DFT results

beta-NaS in P63/mmc, -1.5% biaxial strain in the (11-20) plane
functional: GGA-PBEsol
a-axis length: 4.417 Å
unit-cell edge length c: 9.886 Å
ρ_calc: 2.162 g/cc
nearest-neighbor distance averaged over all atoms: 2.498 Å
shortest S nearest-neighbour distance: 2.156 Å
d_max from S to its first coordination shell: 2.156 Å
experimental value: unstrained NaS (β, Li2O2 type, P63/mmc): a = 4.494, c = 10.228 Å (X-ray diffraction), density 2.05 g/cm³

Sr2CoWS6 in Fm-3m
functional: GGA-PBE
a-axis length: 9.413 Å
ρ_calc: 4.862 g/cc
nearest-neighbor distance averaged over all atoms: 2.532 Å
shortest S nearest-neighbour distance: 2.326 Å
d_max from S to its first coordination shell: 2.380 Å

monoclinic Mn3WP2As2 in Pm, +3.6% biaxial strain in the (001) plane
functional: GGA-PBEsol
a-axis length: 5.712 Å
lattice parameter b: 3.353 Å
unit-cell edge length c: 5.830 Å
ρ_calc: 8.336 g/cc
nearest-neighbor distance averaged over all atoms: 2.357 Å
shortest As nearest-neighbour distance: 2.345 Å

KAlCrO4 in Imm2
functional: PBE+U
a-axis length: 5.694 Å
lattice parameter b: 8.539 Å
unit-cell edge length c: 9.766 Å

tetragonal TmNi9Si2 in I41/amd
functional: GGA-PBE
a-axis length: 9.731 Å
unit-cell edge length c: 6.130 Å

pyrochlore bismuth stannate in Fd-3m
functional: r²SCAN
a-axis length: 10.62 Å
ρ_calc: 8.498 g/cc
nearest-neighbor distance averaged over all atoms: 2.130 Å

orthorhombic CuSeS in Pca21, +3% biaxial strain in the (001) plane
functional: GGA-PBE
a-axis length: 6.186 Å
lattice parameter b: 6.198 Å
unit-cell edge length c: 5.829 Å
ρ_calc: 5.189 g/cc
nearest-neighbor distance averaged over all atoms: 2.275 Å
shortest Se nearest-neighbour distance: 2.217 Å

orthorhombic ordered Zr0.5Ti0.5Si in Pmmm, at 8 GPa
functional: r²SCAN
a-axis length: 3.749 Å
lattice parameter b: 3.842 Å
unit-cell edge length c: 4.248 Å
ρ_calc: 5.299 g/cc
nearest-neighbor distance averaged over all atoms: 2.684 Å
shortest Ti nearest-neighbour distance: 2.684 Å

orthorhombic TaMo6 in Fmmm
functional: GGA-PBE
a-axis length: 3.181 Å
lattice parameter b: 4.513 Å
unit-cell edge length c: 31.43 Å
ρ_calc: 11.14 g/cc
nearest-neighbor distance averaged over all atoms: 2.730 Å
shortest Mo nearest-neighbour distance: 2.723 Å

monoclinic Hf3ZrC2N2 in C2/m, -1.2% biaxial strain in the (001) plane
functional: GGA-PBE
a-axis length: 10.68 Å
lattice parameter b: 3.222 Å
unit-cell edge length c: 5.679 Å
ρ_calc: 11.71 g/cc
nearest-neighbor distance averaged over all atoms: 2.263 Å
shortest Zr nearest-neighbour distance: 2.307 Å

rhombohedral ordered Ga0.6Al0.4Sb in R3m
functional: GGA-PBE
a-axis length: 4.402 Å
unit-cell edge length c: 53.84 Å
ρ_calc: 4.808 g/cc
nearest-neighbor distance averaged over all atoms: 2.693 Å
shortest Ga nearest-neighbour distance: 2.688 Å
d_max from Ga to its first coordination shell: 2.697 Å

monoclinic HfZrTi2N2 in P21
functional: GGA-PBE
a-axis length: 5.215 Å
lattice parameter b: 5.146 Å
unit-cell edge length c: 6.327 Å
ρ_calc: 7.695 g/cc
nearest-neighbor distance averaged over all atoms: 2.147 Å
lattice parameter β (conventional cell): 90.01 degrees

ABW-type CsAlSiO4
functional: GGA-PBEsol
a-axis length: 8.987 Å
lattice parameter b: 9.376 Å
unit-cell edge length c: 5.407 Å
ρ_calc: 3.673 g/cc
nearest-neighbor distance averaged over all atoms: 1.845 Å
experimental value: a = 8.875, b = 9.414, c = 5.435 Å (single crystal, single-crystal X-ray diffraction, on the paper's own axes)

tetragonal ordered Mg0.5Zn0.5O in P-4m2, -1% biaxial strain in the (001) plane
functional: LDA
a-axis length: 3.184 Å
unit-cell edge length c: 4.499 Å
ρ_calc: 4.430 g/cc
nearest-neighbor distance averaged over all atoms: 1.946 Å
shortest Zn nearest-neighbour distance: 1.955 Å
d_max from Zn to its first coordination shell: 1.955 Å

Rh2Co4CuAl7 in Amm2
functional: GGA-PBEsol
a-axis length: 2.872 Å
lattice parameter b: 4.097 Å
unit-cell edge length c: 28.71 Å
ρ_calc: 6.822 g/cc
nearest-neighbor distance averaged over all atoms: 2.466 Å
shortest Rh nearest-neighbour distance: 2.502 Å

rhombohedral ordered Ge0.5Si1.5C3 in R3m, at 1 GPa
functional: rev-vdW-DF2
a-axis length: 2.810 Å
unit-cell edge length c: 44.19 Å
ρ_calc: 3.773 g/cc
nearest-neighbor distance averaged over all atoms: 1.742 Å
shortest Si nearest-neighbour distance: 1.816 Å
d_max from Si to its first coordination shell: 2.381 Å

rhombohedral PbB2SiO6 in R-3
functional: GGA-PBE
a-axis length: 4.744 Å
unit-cell edge length c: 16.50 Å
ρ_calc: 5.468 g/cc
nearest-neighbor distance averaged over all atoms: 1.549 Å

HfFe6Al6 in Immm
functional: GGA-PBE
a-axis length: 4.937 Å
lattice parameter b: 8.387 Å
unit-cell edge length c: 8.517 Å

monoclinic TaNbO5 in C2/m, -1% uniaxial strain along [010]
functional: GGA-PBE
a-axis length: 13.60 Å
lattice parameter b: 7.693 Å
unit-cell edge length c: 3.875 Å
ρ_calc: 5.990 g/cc
nearest-neighbor distance averaged over all atoms: 1.926 Å
shortest Nb nearest-neighbour distance: 1.916 Å

Ti2NbN3 in Pmmm
functional: r²SCAN
a-axis length: 3.037 Å
lattice parameter b: 4.308 Å
unit-cell edge length c: 9.137 Å
ρ_calc: 6.408 g/cc
nearest-neighbor distance averaged over all atoms: 2.137 Å

GeSiCSn in P3m1
functional: rev-vdW-DF2
a-axis length: 3.120 Å
unit-cell edge length c: 8.278 Å
ρ_calc: 5.508 g/cc
nearest-neighbor distance averaged over all atoms: 2.159 Å

hexagonal NbSbBr in P-6m2, -1% biaxial strain in the (0001) plane
functional: rev-vdW-DF2
a-axis length: 3.268 Å
unit-cell edge length c: 15.06 Å
ρ_calc: 7.021 g/cc
nearest-neighbor distance averaged over all atoms: 2.793 Å
shortest Br nearest-neighbour distance: 2.677 Å
d_max from Br to its first coordination shell: 2.677 Å

hexagonal LaPrCl6 in P-6, +1.6% biaxial strain in the (0001) plane
functional: GGA-PBEsol
a-axis length: 7.524 Å
unit-cell edge length c: 4.194 Å
ρ_calc: 3.978 g/cc
nearest-neighbor distance averaged over all atoms: 2.876 Å
shortest Pr nearest-neighbour distance: 2.861 Å
d_max from Pr to its first coordination shell: 2.955 Å

orthorhombic CoPtGe3 in Pnma
functional: GGA-PBE
a-axis length: 16.63 Å
lattice parameter b: 3.107 Å
unit-cell edge length c: 6.233 Å

orthorhombic Gd3Pt2Al2 in Pbcm
functional: PBE+U
a-axis length: 5.784 Å
lattice parameter b: 8.036 Å
unit-cell edge length c: 13.68 Å

tetragonal ordered In0.75Ga0.25Te in I422, +1% biaxial strain in the (001) plane
functional: r²SCAN
a-axis length: 8.554 Å
unit-cell edge length c: 7.155 Å
ρ_calc: 5.865 g/cc
nearest-neighbor distance averaged over all atoms: 3.018 Å
shortest Te nearest-neighbour distance: 2.831 Å
d_max from Te to its first coordination shell: 2.831 Å

trigonal In3GaN3As in P3m1
functional: GGA-PBEsol
a-axis length: 3.570 Å
unit-cell edge length c: 12.30 Å
ρ_calc: 6.496 g/cc
nearest-neighbor distance averaged over all atoms: 2.186 Å
shortest In nearest-neighbour distance: 2.132 Å
d_max from In to its first coordination shell: 2.203 Å

orthorhombic ordered SnS1.5Se0.5 in Pmc21, -1% uniaxial strain along [010]
functional: PBE+D3(BJ)
a-axis length: 3.719 Å
lattice parameter b: 6.352 Å
unit-cell edge length c: 11.85 Å
ρ_calc: 4.894 g/cc
nearest-neighbor distance averaged over all atoms: 2.595 Å
shortest S nearest-neighbour distance: 2.568 Å

SnGe7 in Amm2
functional: GGA-PBE
a-axis length: 4.164 Å
lattice parameter b: 8.328 Å
unit-cell edge length c: 11.75 Å
ρ_calc: 5.112 g/cc
nearest-neighbor distance averaged over all atoms: 2.519 Å

trigonal ScGe2BiSe5 in P3m1, +2% biaxial strain in the (0001) plane
functional: rev-vdW-DF2
a-axis length: 3.983 Å
unit-cell edge length c: 16.80 Å
ρ_calc: 5.713 g/cc
nearest-neighbor distance averaged over all atoms: 2.711 Å
shortest Bi nearest-neighbour distance: 2.837 Å
d_max from Bi to its first coordination shell: 3.152 Å

2H-silver gallium oxide, -2.4% biaxial strain in the (0001) plane
functional: GGA-PBE
a-axis length: 2.966 Å
unit-cell edge length c: 12.63 Å
ρ_calc: 7.235 g/cc
nearest-neighbor distance averaged over all atoms: 2.032 Å
shortest Ag nearest-neighbour distance: 2.118 Å
d_max from Ag to its first coordination shell: 2.118 Å

orthorhombic FePtNi6 in Pmm2, -0.5% biaxial strain in the (001) plane
functional: GGA-PBE
a-axis length: 4.119 Å
lattice parameter b: 5.092 Å
unit-cell edge length c: 4.432 Å
ρ_calc: 10.77 g/cc
nearest-neighbor distance averaged over all atoms: 2.505 Å
shortest Pt nearest-neighbour distance: 2.546 Å